Simulation summary

In the lab, LaTe (Fm-3m) shows a volume of 33.11 Å³/atom (diffraction). r2SCAN predicts that rock salt LaTe has an atomic volume of 34.2 Å3/atom.
HSE06@PBE gives the lead bismuth niobium oxide Pb<sub>2</sub>BiNbO<sub>6</sub> [Amm2] a calculated lowest direct band-gap energy E<sub>dir</sub> of 2.901 eV.
LDA predicts that intermetallic IrCu<sub>2</sub> [I4/mmm] (biaxially strained by -1.5% in the (110) plane, cell otherwise fixed) has a calculated band-gap energy of 0.00 eV.
SevenNet-l3i5 (machine-learned potential) predicts that the magnesium cadmium mercury sulfide MgCd<sub>2</sub>Hg<sub>3</sub>S<sub>6</sub> [P3m1] has a C<sub>44</sub> of 13.01 GPa, a Poisson's ratio (Voigt–Reuss–Hill average) of 0.365, an aggregate compressional wave velocity V<sub>P</sub> of 3.559 km/s, a shear sound speed (polycrystalline) of 1.643 km/s and a Debye temperature from elastic constants of 185.7 K.
PBE predicts that HfZrO4 [Pc] (-1% uniaxial strain along [100]) has an atomic volume of 11.9 Å3/atom.
PBEsol gives Hf<sub>2</sub>N<sub>2</sub>Se [P-3m1] an electron band mass of 0.41 m_0.
PBE+SOC predicts that TiNbC2 [P4/mmm] (+4.5% biaxial strain in the (001) plane) has an electronic density of states near the Fermi level (within about 0.2 eV) of 0.351 states/eV per atom and an average Fermi velocity of 6.087 10⁵ m/s.
HSE06@PBE predicts that ordered AlTe<sub>0.5</sub>Se<sub>0.375</sub>S<sub>0.125</sub> [P3m1] (under biaxial strain of -3.6% in the (0001) plane) has a calculated band-gap energy of 1.19 eV.
Measurements on unstrained Ba2ZnTeO6 (12-layer polytype, R-3m) find a band gap of 3.52 eV (powder, UV-visible absorption). HSE06@PBE predicts that Ba<sub>2</sub>ZnTeO<sub>6</sub> [Fm-3m] (under biaxial strain of -1% in the (001) plane) has a calculated band-gap energy of 2.40 eV.
SevenNet-l3i5+D3(BJ) (machine-learned potential) gives CdZnSeTe [Pmm2] (-2.4% biaxial strain in the (100) plane, other dimensions held) a lowest Γ-point phonon frequency excluding acoustic modes (imaginary reported as negative) of 28.71 1/cm.
PBEsol gives SiC3 [P-4m2] (+1.5% biaxial strain in the (001) plane) a lowest Γ-point phonon frequency excluding acoustic modes (imaginary reported as negative) of 468.4 1/cm, an orientationally averaged electronic relative permittivity ε<sub>r</sub>,∞ of 7.182 and a static refractive index n(0) averaged over directions of 2.680.
In experiments on unstrained SnSe (Fm-3m), the volume is 27.27 Å³/atom (diffraction). vdW-DF-C09 gives the tin selenide SnSe [Cmcm] (uniaxial strain ε = -1.5% along [100]) an atomic volume of 26.4 Å3/atom.
MACE-MPA-0+D3(BJ) (machine-learned potential) gives TiPBr [P3m1] (biaxially strained by -1.5% in the (0001) plane, cell otherwise fixed) an energy relative to the unstrained structure of 2.984 meV per atom and an average in-plane stress (tensile positive) of -1.468 GPa.
PBE predicts that HfNbC2 [P4/mmm] (+1.6% biaxial strain in the (100) plane) has a lowest Γ-point phonon frequency excluding acoustic modes (imaginary reported as negative) of 176.1 1/cm.
Measurements on unstrained Nd2BiO2 (I4/mmm) find a = 3.993 Å (powder). PBEsol predicts that Nd2BiO2 [I4/mmm] (+2% biaxial strain in the (001) plane) has an a-axis lattice constant of 4.006 angstrom, a c-axis lattice parameter of 13.37 angstrom, a mass per unit volume of 8.194 g/cm^3, a mean nearest-neighbor separation of 2.555 angstrom, a min. Nd–1NN distance of 2.293 angstrom and a longest Nd–neighbour distance in the first coordination sphere of 2.293 angstrom.
PBE gives TaV2MoSe6 [R3] (+0.75% biaxial strain in the (0001) plane) (remark: doubtful) an atomic volume of 20.5 Å3/atom.